Simulation summary

| crystal | space group | case | functional | volume per atom [Å^3/atom] | lab value |
|---|---|---|---|---|---|
| S8O (cyclooctasulfur monoxide) | Pca2_1, #29 | at 6 GPa | r²SCAN+D3(BJ) | 18.3 | S8O (Pca21) at ambient pressure: volume 23.66 Å³/atom (diffraction) |